{"formula": "Fr2MoCuI6", "sg": "Fm-3m", "case": "external pressure of 1.5 GPa", "xc": "PBE0", "remark": "not the ground state", "net magnetic moment [μB/atom]": 0.30}
{"formula": "Sc2MnNi2Sn", "sg": "P-3m1", "xc": "PBEsol", "net magnetic moment [μB/atom]": 0.53}
{"formula": "ordered Ba0.5Ca0.5Eu2", "sg": "P4/mmm", "xc": "PBEsol+U", "net magnetic moment [μB/atom]": 5.11}
{"formula": "corundum divanadium trioxide", "sg": "R-3c", "case": "biaxially strained by -3% in the (10-10) plane, cell otherwise fixed", "xc": "MGGAC", "net magnetic moment [μB/atom]": 0.53}
{"formula": "rutile VO2", "sg": "P42/mnm", "xc": "LDA", "net magnetic moment [μB/atom]": 0.19}
{"formula": "CaIr2O6", "sg": "P-31m", "xc": "MS-B86bl", "net magnetic moment [μB/atom]": 0.23}
{"formula": "MoPt2Ni", "sg": "P4/mmm", "xc": "PBEsol", "net magnetic moment [μB/atom]": 0.32}
{"formula": "VAu2", "sg": "I4/mmm", "xc": "PBEsol", "remark": "not the ground state", "net magnetic moment [μB/atom]": 0.55}
{"formula": "H4NiO2Br2", "sg": "C2/m", "xc": "HISS", "net magnetic moment [μB/atom]": 0.22}
{"formula": "AcCuF6", "sg": "C2/m", "xc": "HSE06", "net magnetic moment [μB/atom]": 0.00}
{"formula": "Ca2Mn4PbGe3", "sg": "Amm2", "xc": "r²SCAN", "net magnetic moment [μB/atom]": 1.56}
{"formula": "VMoSSe3", "sg": "P3m1", "xc": "rVV10", "net magnetic moment [μB/atom]": 0.16}
{"formula": "MgMnNi4Au2N2", "sg": "I4/mmm", "xc": "AM05", "remark": "not the ground state", "net magnetic moment [μB/atom]": 0.36}
{"formula": "MnGaO3", "sg": "P63/mmc", "case": "on the lattice of NiGaO3", "xc": "optB86b-vdW", "net magnetic moment [μB/atom]": 0.80}
{"formula": "alpha-oxygen (O)", "xc": "PBEsol+D3(BJ)", "net magnetic moment [μB/atom]": 1.00}
{"formula": "NaScMnCl6", "sg": "P312", "xc": "PBEsol", "net magnetic moment [μB/atom]": 0.56}
{"formula": "TaFePtPd", "sg": "I-4m2", "case": "+2% biaxial strain parallel to (001)", "xc": "MS1", "net magnetic moment [μB/atom]": 0.49}
{"formula": "B2 CoFe", "sg": "Pm-3m", "xc": "HISS", "net magnetic moment [μB/atom]": 2.50, "observed": "saturation moment per atom 2.42 μB (magnetization)"}
{"formula": "iron digermanide", "sg": "I4/mcm", "case": "uniaxial [001] strain of -0.8%", "xc": "PBEsol", "net magnetic moment [μB/atom]": 0.36}
{"formula": "molybdenum(IV) oxide", "sg": "Fm-3m", "xc": "optB88-vdW", "net magnetic moment [μB/atom]": 0.67}
{"formula": "Fe2Co", "sg": "P-3m1", "case": "-1.5% biaxial strain parallel to (0001)", "xc": "PBEsol", "net magnetic moment [μB/atom]": 2.26}
{"formula": "AgFeSb", "sg": "P4/nmm", "xc": "HSE06", "net magnetic moment [μB/atom]": 0.95}
{"formula": "Heusler TaCo2Al", "case": "biaxially strained by -2.25% in the (001) plane, cell otherwise fixed", "xc": "M06-SX", "net magnetic moment [μB/atom]": 0.50, "observed": "unstrained TaCo2Al (Fm-3m): saturation moment per atom 0.375 μB"}
{"formula": "CaEu5Zn4Ga2", "sg": "I4/mmm", "xc": "PBEsol", "net magnetic moment [μB/atom]": 2.92}
{"formula": "hexagonal Fe3Sn", "case": "uniaxial [1-100] strain of +1%", "xc": "OFR2", "net magnetic moment [μB/atom]": 1.75, "observed": "Fe3Sn (P63/mmc): net moment 1.7 μB/atom (at 2 K, by SQUID magnetometry, on a single crystal)"}
{"formula": "Na2MnSnS4", "sg": "I-4", "xc": "LDA", "net magnetic moment [μB/atom]": 0.00}
{"formula": "L12 PtNi3", "sg": "Pm-3m", "case": "-1% biaxial strain in the (110) plane", "xc": "r²SCAN", "net magnetic moment [μB/atom]": 0.71, "observed": "unstrained PtNi3 (Cu3Au type, Pm-3m): saturation moment per atom 0.415 μB (0 K, ordered state)"}
{"formula": "TiPtAu2", "sg": "P4/mmm", "xc": "LAK", "remark": "doubtful: it relaxed to a cell whose proportions differ from the given one's by over 8%", "net magnetic moment [μB/atom]": 0.44}
{"formula": "EuAgSeF", "sg": "P4/nmm", "xc": "HSE06", "net magnetic moment [μB/atom]": 1.75}
{"formula": "Mg2Sc2MoWO8", "sg": "C2/m", "case": "uniaxial [010] strain of +0.75%", "xc": "PBEsol", "remark": "not the ground state", "net magnetic moment [μB/atom]": 0.00}
{"formula": "Mn2FeSn", "sg": "F-43m", "xc": "TM", "net magnetic moment [μB/atom]": 1.93, "observed": "Mn2FeSn (alloy, P63/mmc): saturation moment per atom 1.045 μB (5 K, neutron powder diffraction)"}
{"formula": "Eu3Bi2", "sg": "P-3m1", "xc": "HSE06", "net magnetic moment [μB/atom]": 4.20}